Computed values

tetragonal Y8Ge5Te (I-4), neutral C_{i}, 28-atom supercell | HSE06 | density of states within about 0.4 eV of the Fermi energy 0.426 states/eV per atom
YLF (YLiF4) | r2SCAN | mean atomic volume 12 Å^3/atom; vs observed: volume = 11.93 Å³/atom (diffraction)